* GaAlNBi (Pmn21, #31): GAM (remark: doubtful: it includes the strain energy of another functional's geometry) enthalpy of formation 0.34 eV per atom
* Sc2S2Te (I4/mmm): SevenNet-l3i5 (machine-learned potential) lowest zone-center optical phonon frequency (negative if imaginary) -81.20 1/cm
* MgPtSn (F-43m): HSE06 calculated band gap 0.00 eV
* CaBi2ZrO6 (R3, #146), at a pressure of 8 GPa: RS-DDH onset of the high-absorption region (α ≥ 10/μm) 4.587 eV, reflectance at 589 nm 15.58 %, index of refraction n for 589 nm light 2.304, imaginary part of the refractive index at 589 nm 0.000, index of refraction n for 193 nm light 3.066, imaginary part of the refractive index at 193 nm 1.258
* In4Cd3 (R-3m, #166): PET-OMat-S (machine-learned potential) (remark: doubtful: it relaxed to a cell whose proportions differ from the given one's by over 8%) elastic tensor component C11 47.57 GPa, elastic tensor component C12 31.49 GPa, elastic tensor component C13 27.44 GPa, elastic tensor component C33 52.07 GPa, elastic tensor component C44 4.18 GPa
* Ca6W2N6O (R-3), at 9 GPa: GGA-PBEsol cell volume per atom 14.5 Å³ per atom
* ferberite (FeWO4) (P2/c, #13), +2.25% equibiaxial strain in (001), other strain components zero: GGA-PBEsol mean density of states in a window of roughly ±0.4 eV centred on E_F 0.476 states/eV per atom, DOS spin polarization near E_F -99.87 %, max. atomic spin moment m_s 3.564 μ_B, E_strain 10.75 meV/atom, half-trace of the in-plane stress tensor (compression negative) 7.211 GPa [experiment: FeWO4 (P2/c): ordered moment = 4.75 μB (for Fe, at 30 K, by neutron diffraction, on a powder)]
* C16H16N2O4 (P-1, #2): HISS (remark: doubtful) electron effective mass 3.47 m0
* ordered Ta0.25Nb0.75S2 (Imm2, #44): optB88-vdW calculated band gap 0.00 eV
* CdSnZn2Te4 (Fmm2, #42): AM05 (remark: doubtful: it includes the strain energy of another functional's geometry) total-energy difference E − E(ordered I-4) 12.71 meV/atom
* Ge2SeTe, sheet, +1.5% biaxial strain in its plane: N12-SX (remark: doubtful: it relaxed to a cell whose proportions differ from the given one's by over 8%) calculated direct band gap 1.425 eV, E_strain 2.240 meV/atom, mean in-plane 2D stress (positive = tensile) 0.631 N/m
* Co2B (I4/mcm, #140), at a pressure of 2.5 GPa: r²SCAN ΔV/V_0 -0.883 %